Simulation summary

TiCo2As2 in P-3m1 (uniaxial strain ∥ [1-100]: +1.5%) was studied in PBEsol, where its calculated VBM–CBM gap equals 0.00 eV.
Experiment gives unstrained K2SrTa2O7 (I4/mmm) a band gap of 3.8 eV (powder, diffuse reflectance). Within DD-RSH-CAM, K2SrTa2O7 in I4/mmm (uniaxial strain ∥ [110]: -2%) is found to have a calculated VBM–CBM gap of 5.18 eV.
Mn4P3 in C2/m (under 3 GPa pressure) was studied in HSE06, where its calculated VBM–CBM gap equals 0.00 eV.
Ga2PSb in P3m1 (P3m1 order with 12% unlike pairs) was studied in r2SCAN+D3(BJ), where its calculated VBM–CBM gap equals 0.00 eV.
Within HSE06, RuPtCu2Al2 in Fmm2 (lattice parameters set to RuCoCu2Al2 values) is found to have a calculated VBM–CBM gap of 0.00 eV.
Within HSE06, C12H8Br2AuN4 in P-1 is found to have a calculated VBM–CBM gap of 0.00 eV.
Fe3Pt12Al in P4/mmm was studied in HISS (remark: not the ground state), where its calculated VBM–CBM gap equals 0.00 eV.
In2Al2PAs3 in Cmm2 (-1.5% equibiaxial strain in (001)) was studied in HSE06, where its calculated VBM–CBM gap equals 1.72 eV.
In6P4SbAs in C222 was studied in PBEsol+D3(BJ), where its calculated VBM–CBM gap equals 0.00 eV.
Within HSE06, YScN2 in C2/m is found to have a calculated VBM–CBM gap of 1.02 eV.
Within GW (G₀W₀@HSE06), GaInPAs in Pmm2 is found to have a calculated VBM–CBM gap of 1.36 eV.
MoClI3 in P6_3mc was studied in PBEsol+DMFT, where its calculated VBM–CBM gap equals 1.02 eV.
Within PBEsol+DMFT, AuVS2 in R-3m (under 20 GPa pressure) is found to have a calculated VBM–CBM gap of 0.00 eV.
C28H16N2 in C2/c ([010], [001] shear strain component = +2.4%) was studied in r2SCAN+D3(BJ)-ATM, where its calculated VBM–CBM gap equals 1.62 eV.
Within PBEsol, Hf3Ta4TiSi4 in Amm2 is found to have a calculated VBM–CBM gap of 0.00 eV.
Within DD-RSH-CAM, wolframite InTaO4 in P2/c (+1% equibiaxial strain in (010)) is found to have a calculated VBM–CBM gap of 6.17 eV.
C10H4Cl4N2O2 in C2/c was studied in HSE06+D3(BJ), where its calculated VBM–CBM gap equals 3.66 eV.
Within r2SCAN, CaAuAl4Ge2 in R-3m is found to have a calculated VBM–CBM gap of 0.00 eV.
MgIn2HfO6 in R-3 (uniaxial strain ∥ [1-100]: -0.5%) was studied in r2SCAN, where its calculated VBM–CBM gap equals 3.18 eV.
Within TASK, C10H8Br2Cl2N2Pd in P-1 is found to have a calculated VBM–CBM gap of 2.67 eV.
Within optB86b-vdW, Pd2CuSn in P4/mmm (under 4 GPa pressure) is found to have a calculated VBM–CBM gap of 0.00 eV.
Ba2BiBr in R-3m (-1% equibiaxial strain in (0001)) was studied in TASK, where its calculated VBM–CBM gap equals 1.97 eV.
MnAuPd in I4mm was studied in LDA (remark: not the ground state), where its calculated VBM–CBM gap equals 0.00 eV.
Within MS-PBEl, Mg2Ta3O8 in C2/m is found to have a calculated VBM–CBM gap of 0.00 eV.